Computed values

Zn₂MgRb₂Se₄ (#12), (010) facet, 4.0 Å thin film
functional: HISS
calculated band gap: 3.3 eV

CuAcOSe (#129)
functional: HSE06
calculated band gap: 2.4 eV

Fe₄TmSi₂ (#136), (100) facet, 3.5 Å thin film
functional: PBEsol+DMFT
remark: 4f levels left out
calculated band gap: 0.0 eV

HfPt4S4Se6 (C2/m), sheet, 2 layers
functional: HSE06+D3(BJ)
calculated band gap: 1.3 eV

TlNa₄I₅ (#71), (100) facet, 9.1 Å thin film
functional: r²SCAN
calculated band gap: 3.4 eV

KAsF₆ (#166), (112̄0) facet, 3.7 Å thin film
functional: r2SCAN+D3(BJ)-ATM
calculated band gap: 7.0 eV

InAu₂ (#36), (100) facet, 8.8 Å thin film
functional: HSE06
calculated band gap: 0.0 eV

SnSiO₃ (#63)
functional: r2SCAN+D3(BJ)
remark: doubtful: the gap is so narrow that the bands may be crossed or inverted
calculated band gap: 0.1 eV

Al₂Co₃W (#123), (101) facet, 7.9 Å thin film
functional: PBEsol
calculated band gap: 0.0 eV

CuBiO2 (C2/m), (010) surface, 7.2 Å film
functional: HSE06
calculated band gap: 2.6 eV

NbTl₂RbSe₄ (#121)
functional: HSE06
calculated band gap: 2.7 eV

Bi₃SbSe₂Te₄ (#8)
functional: B1WC
calculated band gap: 1.0 eV

Si₃C₂Ge (#31), (100) facet, 7.8 Å thin film
functional: HSE06
calculated band gap: 0.7 eV

In5NP4 (R3m)
functional: PBEsol
calculated band gap: 0.0 eV

AlWTaTi, (110)-oriented slab, ca. 12 Å thick
functional: PBEsol
calculated band gap: 0.0 eV

VNb₄C₅ (#12), (110) facet, 8.8 Å thin film
functional: HSE06
calculated band gap: 0.0 eV

In₂STe₂ (#44), (100) facet, 8.7 Å thin film
functional: HSE06
calculated band gap: 2.3 eV

Cu₄Ag₃ (#8), (010) facet, 6.9 Å thin film
functional: HSE06
calculated band gap: 0.0 eV

Zn₂SrP₂ (#139)
functional: HSE06
calculated band gap: 0.9 eV
measured: Zn2SrP2 (P-3m1): band gap = 1.7 eV (powder, diffuse reflectance)

Pb₂MgI₆ (#12)
functional: HISS+SOC
calculated band gap: 2.6 eV

Si₈C₂Sn₅Ge (#38)
functional: LDA
calculated band gap: 0.0 eV

zinc-blende ZnTe, (110) facet, 4.3 Å thin film
functional: LDA
calculated band gap: 2.4 eV
measured: bulk ZnTe (F-43m): band gap = 2.39 eV (2 K)

Al₃NiRh₂Zr₂Hf (#38), (010) facet, 12.1 Å thin film
functional: r²SCAN
calculated band gap: 0.0 eV

Na₃Rb₂Br₅ (#12), (010) facet, 4.5 Å thin film
functional: HSE06
calculated band gap: 5.2 eV

HfScTe₄ (#10)
functional: r2SCAN+D3(BJ)
calculated band gap: 0.0 eV

K2Na2HgAs2 (R-3m), (11-20) surface, 8.0 Å film
functional: PBEsol
calculated band gap: 0.4 eV

chalcopyrite CdSnAs2 (I-42d)
functional: rev-vdW-DF2
calculated band gap: 0.0 eV
measured: band gap = 0.26 eV (chalcopyrite, 298 K)

Ni₃Pd₂GeSi₃ (#38), (010) facet, 21.5 Å thin film
functional: HSEsol
calculated band gap: 0.0 eV

CuTiB (#63)
functional: HSE06
calculated band gap: 0.0 eV

BaPdP (I41md), (100) surface, 8.7 Å film
functional: HSE06
calculated band gap: 0.0 eV

Ba2CuZn (Amm2), (110) surface, 9.8 Å film
functional: HSE06
calculated band gap: 0.0 eV

CoPt4 (I4/m)
functional: PBEsol+SOC
calculated band gap: 0.0 eV